DFT results

1. pyrargyrite (Ag₃SbS₃) in R3c, at 1.5 gigapascals: PW91 computed energy gap 0.7 eV [lab value: Ag3SbS3 (R3c) at ambient pressure: band gap = 1.77 eV (single crystal, thermal gap from intrinsic conductivity, conductivity vs temperature)]
2. rhombohedral IrCo₃Si₄ in R3, (0001) biaxial strain, ε = -1%: DFT (r2SCAN) computed energy gap 0.0 eV
3. cubic Na₂VNbO₆ in Fm3̄m: hybrid DFT (HSE06) computed energy gap 1.7 eV
4. monoclinic PbGeCO₆ in P2, at 5 gigapascals: rev-vdW-DF2 computed energy gap 1.1 eV
5. orthorhombic Sc₂GaN₃ in Immm, at 5 gigapascals: DFT (LDA) computed energy gap 0.7 eV
6. CoCl₂, sheet: DFT (PBEsol) (remark: doubtful: the gap is so narrow that the bands may be crossed or inverted) computed energy gap 0.1 eV
7. rhombohedral TiBiSc₂O₆ in R32, at 4 gigapascals: DFT (PBE) computed energy gap 0.0 eV
8. orthorhombic ZnMnTe₂ in Pmmm, (010) biaxial strain, ε = +0.75%: DFT (PBEsol) computed energy gap 0.0 eV [lab value: unstrained ZnMnTe2 (alloy, F-43m): optical gap = 2.0 eV (UV-vis-NIR absorption edge)]
9. tetragonal ordered Ge₀.₂Si₀.₈C in I4̄m2, (001) biaxial strain, ε = +0.8%: GFN1-xTB (tight binding) computed energy gap 2.1 eV
10. NiAs-type BeTe: HSE06+D3(BJ) computed energy gap 0.0 eV [lab value: BeTe (zincblende, F-43m): band gap = 2.7 eV]
11. chalcopyrite CuAlSe₂ in I4̄2d, +3% (001) biaxial strain, out-of-plane dimension fixed: DFT (r2SCAN) computed energy gap 1.2 eV [lab value: unstrained CuAlSe2 (chalcopyrite, I-42d): band gap = 2.71 eV]
12. orthorhombic SrCaTiSnO₆ in Pmmm, at 2.5 gigapascals: DFT (PBEsol) computed energy gap 3.0 eV
13. Ge4SSeTe2 in P2/m: hybrid DFT (HSE06) computed energy gap 0.5 eV
14. monoclinic HfSi₂GeO₈ in P2/m: LDA+U computed energy gap 1.6 eV
15. cubic Bi₄Si₃O₁₂ in I4̄3d, uniaxial strain ∥ [001]: -0.8%: DFT (PBEsol) computed energy gap 4.0 eV [lab value: unstrained Bi4Si3O12 (I-43d): optical gap = 4.35 eV (single crystal, transmission cut-off wavelength)]
16. orthorhombic TlGaTi₂S₆ in Pmm2, (001) biaxial strain, ε = +1.6%: PBE+rVV10L (remark: doubtful: so small a gap may close between the k-points) computed energy gap 0.0 eV